Calculated properties

AM05 gives Cs3RbAs4H4 (space group P1) a theoretical min. direct gap of 0.758 eV.
HSEsol predicts that rhombohedral Hg2Cd3S5 (space group R3m, No. 160) has a theoretical min. direct gap of 1.189 eV.
HSE12 predicts that tetragonal Ag2CuSbS4 (space group I-4, No. 82) has a theoretical min. direct gap of 1.563 eV and a m_h* (harmonic average over directions) of 0.476 m₀.
HSE06 predicts that orthorhombic Al3BP3Sb (space group Amm2, No. 38) has a theoretical min. direct gap of 1.573 eV.
r2SCAN+rVV10 predicts that PoGa2S4 (space group I4/m) has a theoretical min. direct gap of 2.361 eV.
rSCAN predicts that rhombohedral gallium monosulfide (space group R-3m, No. 166) (shear strain of +1.5% between the [11-20] and [0001] directions) has a theoretical min. direct gap of 2.138 eV. In the lab, GaS (3-layer polytype, R-3m) shows a band gap of 2.55 eV (film, room-temperature photoluminescence).
GLLB-SC predicts that rhombohedral Co4P4SeS3 (space group R3, No. 146) (+2.4% biaxial strain parallel to (10-10), zero out-of-plane strain) has a theoretical min. direct gap of 1.632 eV.
r2SCAN gives wurtzite boron monophosphide (+2% uniaxial strain parallel to [11-20]) a theoretical min. direct gap of 2.681 eV. In experiments on BP (F-43m), the smallest direct gap is 4.25 eV (film, photo- and electroreflectance).
HISS+SOC predicts that NiAs-type magnesium telluride (space group P6_3/mmc, No. 194) (+1.5% biaxial strain parallel to (11-20)) has a theoretical min. direct gap of 2.871 eV. When unstrained MgTe (F-43m) is measured, the band gap is 3.5 eV (quoted in the Experimental column of Table 1).
HSE06 gives spinel zinc gallium oxide (pressure: 6 GPa) a theoretical min. direct gap of 4.784 eV.
r2SCAN+rVV10 gives tetragonal B5N4As (space group I-4, No. 82) a theoretical min. direct gap of 3.874 eV.
HSE06 predicts that In2B3N5 (space group I-4m2) (at 2 GPa) has a theoretical min. direct gap of 1.797 eV.
HSE06 gives monoclinic Sc2AlN3 (space group P2/m, No. 10) a theoretical min. direct gap of 1.435 eV.
PBEsol predicts that tetragonal Al2B3N5 (space group I-4m2, No. 119) (+2% biaxial strain parallel to (100)) has a theoretical min. direct gap of 2.987 eV.
HSE06 predicts that tetragonal SrCu2O2 (space group I4_1/amd, No. 141) (-1% uniaxial strain parallel to [001]) has a theoretical min. direct gap of 3.224 eV. In the lab, SrCu2O2 (I41/amd) shows an optical gap of 3.34 eV (at an unstated temperature, by spectroscopic ellipsometry, on a polycrystal).
r2SCAN predicts that cotunnite-type strontium dihydride has a theoretical min. direct gap of 4.343 eV.